{"compound": "GeSc₂Te₄", "space_group": "I-4, #82", "system": "lattice fixed to that of GeIn₂Te₄", "method": "r2SCAN meta-GGA", "mean electron mass [m_e]": 0.81}
{"compound": "Mo₃Ti₃C₄", "space_group": "P3m1, #156", "method": "DFT (PBEsol)", "volume [Å³/atom]": 12.0}
{"compound": "Al₄InN₂P₃", "space_group": "I-4m2, #119", "system": "lattice fixed to that of GaAl₄N₂P₃", "method": "DFT (PBEsol)", "density of states within about 0.2 eV of the Fermi level [states/eV per atom]": 0.104}
{"compound": "Sr3WO6", "space_group": "Fm-3m", "method": "mBJ", "remark": "doubtful", "hole mass (harmonic mean over directions) [m_e]": 2.132}
{"compound": "ordered ZnSe₀.₅Te₀.₅", "space_group": "R3m, #160", "system": "50% unlike-species pairs, R3m ordering", "method": "r2SCAN meta-GGA", "volume [Å³/atom]": 25.6}
{"compound": "Zn₂HgBe₂Te₅", "space_group": "I-4m2, #119", "method": "DFT (PBEsol)", "volume [Å³/atom]": 26.7}
{"compound": "COSe", "space_group": "R3m, #160", "system": "ε_biax = +3% in the (10-10) plane", "method": "rVV10", "volume [Å³/atom]": 23.2}
{"compound": "Pt₉MnHf₂", "space_group": "P4/mmm, #123", "method": "BEEF-vdW", "energy of formation [eV/atom]": -0.84}
{"compound": "CdCu₂SiO₂Te₂", "space_group": "C2, #5", "method": "SevenNet-0 (machine-learned potential)", "volume [Å³/atom]": 20.0}
{"compound": "CuAg₄Co₃", "space_group": "P2/m, #10", "system": "ε_biax = +1.5% in the (001) plane", "method": "DFT (PBEsol)", "density of states within about 0.2 eV of the Fermi level [states/eV per atom]": 0.934, "spin polarisation near the Fermi level [%]": -64.26, "largest spin moment on one atom [μB]": 1.776, "energy relative to the unstrained cell [meV/atom]": 4.849, "mean in-plane stress, positive in tension [GPa]": 3.557}
{"compound": "Z phase (CrNbN)", "system": "+1% [110] uniaxial strain", "method": "rMS-RPBEl", "volume [Å³/atom]": 11.2, "expt.": "unstrained CrNbN (P4/nmm): volume 11.36 Å³/atom (diffraction)"}
{"compound": "Mn3N", "space_group": "P6322", "system": "+0.8% biaxial strain in the (10-10) plane", "method": "DFT (PBEsol)", "net moment [μB/atom]": 0.66}